Computed values

r²SCAN run on Zr2Ni2GeSi in No. 99 finished: phonon-induced electrical resistivity parallel to the basal plane at 300 K = 27.13 uOhm cm, ρ_c (phonon-limited, 300 K) = 53.58 uOhm cm, dimensionless electron–phonon coupling λ_el-ph = 0.231, electron MFP at 300 K = 6.980 nm
r²SCAN run on Ti4CuAl3 in No. 123 finished: phonon-induced electrical resistivity parallel to the basal plane at 300 K = 19.26 uOhm cm, ρ_c (phonon-limited, 300 K) = 54.30 uOhm cm, dimensionless electron–phonon coupling λ_el-ph = 0.284, electron MFP at 300 K = 6.305 nm
r²SCAN run on D022 NbGa3, +1.6% uniaxial strain along [001], other dimensions held (remark: doubtful) finished: phonon-induced electrical resistivity parallel to the basal plane at 300 K = 26.44 uOhm cm, ρ_c (phonon-limited, 300 K) = 26.80 uOhm cm, dimensionless electron–phonon coupling λ_el-ph = 0.119, electron MFP at 300 K = 26.84 nm
r²SCAN run on Sc3AlN in P63/mmc finished: phonon-induced electrical resistivity parallel to the basal plane at 300 K = 69.70 uOhm cm, ρ_c (phonon-limited, 300 K) = 42.54 uOhm cm, dimensionless electron–phonon coupling λ_el-ph = 0.268, electron MFP at 300 K = 4.036 nm [lab value: Sc3AlN (Pm-3m): resistivity 41.2 μΩ cm (single crystal, film, 295 K)]
r²SCAN run on Nb2VAu2 in No. 139 finished: phonon-induced electrical resistivity parallel to the basal plane at 300 K = 39.77 uOhm cm, ρ_c (phonon-limited, 300 K) = 61.54 uOhm cm, dimensionless electron–phonon coupling λ_el-ph = 0.677, electron MFP at 300 K = 2.917 nm
r²SCAN run on TaAu in P4/nmm, 4 + 4 superlattice finished: phonon-induced electrical resistivity parallel to the basal plane at 300 K = 24.26 uOhm cm, ρ_c (phonon-limited, 300 K) = 49.78 uOhm cm, dimensionless electron–phonon coupling λ_el-ph = 0.420, electron MFP at 300 K = 5.254 nm
GGA-PBEsol run on CaScPt2Ga2 in P-3m1, on the lattice of SrScPt2Ga2 finished: phonon-induced electrical resistivity parallel to the basal plane at 300 K = 21.03 uOhm cm, ρ_c (phonon-limited, 300 K) = 53.41 uOhm cm, dimensionless electron–phonon coupling λ_el-ph = 0.557, electron MFP at 300 K = 4.809 nm
GGA-PBEsol run on rock salt titanium nitride, -1.2% biaxial strain in the (111) plane finished: phonon-induced electrical resistivity parallel to the basal plane at 300 K = 12.87 uOhm cm, ρ_c (phonon-limited, 300 K) = 13.53 uOhm cm, dimensionless electron–phonon coupling λ_el-ph = 0.648, electron MFP at 300 K = 4.666 nm [lab value: unstrained TiN (face-centred cubic, Fm-3m): resistivity 21.7 μΩ cm; unstrained TiN (fcc, Fm-3m): resistivity 21.7 μΩ cm (293 K)]
r²SCAN run on V2WNb2 in No. 166 finished: phonon-induced electrical resistivity parallel to the basal plane at 300 K = 27.60 uOhm cm, ρ_c (phonon-limited, 300 K) = 28.61 uOhm cm, dimensionless electron–phonon coupling λ_el-ph = 1.007, electron MFP at 300 K = 2.489 nm
r²SCAN run on ScPtNiGa in No. 187 finished: phonon-induced electrical resistivity parallel to the basal plane at 300 K = 23.93 uOhm cm, ρ_c (phonon-limited, 300 K) = 48.12 uOhm cm, dimensionless electron–phonon coupling λ_el-ph = 0.528, electron MFP at 300 K = 4.545 nm
r²SCAN run on SrMgAg2In2 in No. 164 finished: phonon-induced electrical resistivity parallel to the basal plane at 300 K = 12.05 uOhm cm, ρ_c (phonon-limited, 300 K) = 66.32 uOhm cm, dimensionless electron–phonon coupling λ_el-ph = 0.449, electron MFP at 300 K = 9.938 nm
r²SCAN run on LaCo2B2 in No. 139, at 6 GPa finished: phonon-induced electrical resistivity parallel to the basal plane at 300 K = 23.87 uOhm cm, ρ_c (phonon-limited, 300 K) = 15.50 uOhm cm, dimensionless electron–phonon coupling λ_el-ph = 0.325, electron MFP at 300 K = 7.651 nm [lab value: LaCo2B2 (I4/mmm) at ambient pressure: resistivity 70 μΩ cm (polycrystal, 300 K, DC four-probe)]
r²SCAN run on TaNiSi in F-43m, -2% biaxial strain in the (001) plane (remark: doubtful) finished: phonon-induced electrical resistivity parallel to the basal plane at 300 K = 65.68 uOhm cm, ρ_c (phonon-limited, 300 K) = 74.47 uOhm cm, dimensionless electron–phonon coupling λ_el-ph = 1.166, electron MFP at 300 K = 1.571 nm
GGA-PBEsol run on TiCuGe in P4/nmm, on the lattice of ZrCuGe finished: phonon-induced electrical resistivity parallel to the basal plane at 300 K = 24.58 uOhm cm, ρ_c (phonon-limited, 300 K) = 25.73 uOhm cm, dimensionless electron–phonon coupling λ_el-ph = 0.284, electron MFP at 300 K = 6.206 nm
r²SCAN run on Ti4N2AsSb in No. 187 finished: phonon-induced electrical resistivity parallel to the basal plane at 300 K = 34.04 uOhm cm, ρ_c (phonon-limited, 300 K) = 38.08 uOhm cm, dimensionless electron–phonon coupling λ_el-ph = 0.574, electron MFP at 300 K = 4.478 nm
r²SCAN run on NbAl5 in R-3c finished: phonon-induced electrical resistivity parallel to the basal plane at 300 K = 15.00 uOhm cm, ρ_c (phonon-limited, 300 K) = 11.82 uOhm cm, dimensionless electron–phonon coupling λ_el-ph = 0.179, electron MFP at 300 K = 18.10 nm
r²SCAN run on MgNb2Si2 in P4/mbm, on the lattice of MgMo2Si2 finished: phonon-induced electrical resistivity parallel to the basal plane at 300 K = 46.29 uOhm cm, ρ_c (phonon-limited, 300 K) = 14.42 uOhm cm, dimensionless electron–phonon coupling λ_el-ph = 0.412, electron MFP at 300 K = 6.250 nm
GGA-PBEsol run on PdGe (palladium monogermanide) in No. 129 finished: phonon-induced electrical resistivity parallel to the basal plane at 300 K = 12.78 uOhm cm, ρ_c (phonon-limited, 300 K) = 7.210 uOhm cm, dimensionless electron–phonon coupling λ_el-ph = 0.258, electron MFP at 300 K = 17.27 nm [lab value: PdGe (Pnma): resistivity 13 μΩ cm (grown by annealing Pd film on undoped Ge(001))]
r²SCAN run on Mo4Al in I4/m finished: phonon-induced electrical resistivity parallel to the basal plane at 300 K = 31.80 uOhm cm, ρ_c (phonon-limited, 300 K) = 24.57 uOhm cm, dimensionless electron–phonon coupling λ_el-ph = 0.437, electron MFP at 300 K = 5.829 nm
GGA-PBEsol run on Ca2In in No. 139 (remark: doubtful) finished: phonon-induced electrical resistivity parallel to the basal plane at 300 K = 27.68 uOhm cm, dimensionless electron–phonon coupling λ_el-ph = 0.395
r²SCAN run on ScHfP2 in No. 166 finished: phonon-induced electrical resistivity parallel to the basal plane at 300 K = 16.86 uOhm cm, ρ_c (phonon-limited, 300 K) = 17.88 uOhm cm, dimensionless electron–phonon coupling λ_el-ph = 0.382, electron MFP at 300 K = 7.757 nm
GGA-PBEsol run on AgPd in No. 129, 2 + 2 superlattice finished: phonon-induced electrical resistivity parallel to the basal plane at 300 K = 3.880 uOhm cm, ρ_c (phonon-limited, 300 K) = 4.426 uOhm cm, dimensionless electron–phonon coupling λ_el-ph = 0.140, electron MFP at 300 K = 26.63 nm
r²SCAN run on YPd5Te in No. 123 finished: phonon-induced electrical resistivity parallel to the basal plane at 300 K = 36.87 uOhm cm, ρ_c (phonon-limited, 300 K) = 33.90 uOhm cm, dimensionless electron–phonon coupling λ_el-ph = 0.226, electron MFP at 300 K = 8.315 nm
r²SCAN run on SrAgPtSi2 in I-4m2 finished: phonon-induced electrical resistivity parallel to the basal plane at 300 K = 27.35 uOhm cm, ρ_c (phonon-limited, 300 K) = 17.37 uOhm cm, dimensionless electron–phonon coupling λ_el-ph = 0.533, electron MFP at 300 K = 6.357 nm
r²SCAN run on TaTiZnGa in No. 119 finished: phonon-induced electrical resistivity parallel to the basal plane at 300 K = 17.27 uOhm cm, ρ_c (phonon-limited, 300 K) = 56.82 uOhm cm, dimensionless electron–phonon coupling λ_el-ph = 0.537, electron MFP at 300 K = 5.825 nm
r²SCAN run on TaNbAu2 in No. 123, on the lattice of TaNbPd2 finished: phonon-induced electrical resistivity parallel to the basal plane at 300 K = 10.55 uOhm cm, ρ_c (phonon-limited, 300 K) = 16.47 uOhm cm, dimensionless electron–phonon coupling λ_el-ph = 0.502, electron MFP at 300 K = 7.470 nm
GGA-PBEsol run on VP (vanadium phosphide) in No. 187 finished: phonon-induced electrical resistivity parallel to the basal plane at 300 K = 34.96 uOhm cm, ρ_c (phonon-limited, 300 K) = 14.12 uOhm cm, dimensionless electron–phonon coupling λ_el-ph = 0.159, electron MFP at 300 K = 13.61 nm
GGA-PBEsol run on PdNiGe in No. 129 finished: phonon-induced electrical resistivity parallel to the basal plane at 300 K = 11.59 uOhm cm, ρ_c (phonon-limited, 300 K) = 12.48 uOhm cm, dimensionless electron–phonon coupling λ_el-ph = 0.119, electron MFP at 300 K = 25.30 nm
r²SCAN run on TaV3Ga2C2 in No. 156 finished: phonon-induced electrical resistivity parallel to the basal plane at 300 K = 20.89 uOhm cm, ρ_c (phonon-limited, 300 K) = 62.71 uOhm cm, dimensionless electron–phonon coupling λ_el-ph = 0.382, electron MFP at 300 K = 5.071 nm
GGA-PBEsol run on Ti6Si2P in P-62m, on the lattice of Ti6Ga2P finished: phonon-induced electrical resistivity parallel to the basal plane at 300 K = 70.67 uOhm cm, ρ_c (phonon-limited, 300 K) = 16.55 uOhm cm, dimensionless electron–phonon coupling λ_el-ph = 0.176, electron MFP at 300 K = 8.431 nm
r²SCAN run on RuNiCu4 in No. 123 finished: phonon-induced electrical resistivity parallel to the basal plane at 300 K = 10.26 uOhm cm, ρ_c (phonon-limited, 300 K) = 27.62 uOhm cm, electron MFP at 300 K = 9.720 nm
r²SCAN run on BaAu2Ga in No. 166 finished: phonon-induced electrical resistivity parallel to the basal plane at 300 K = 18.01 uOhm cm, ρ_c (phonon-limited, 300 K) = 188.0 uOhm cm, dimensionless electron–phonon coupling λ_el-ph = 0.694, electron MFP at 300 K = 5.767 nm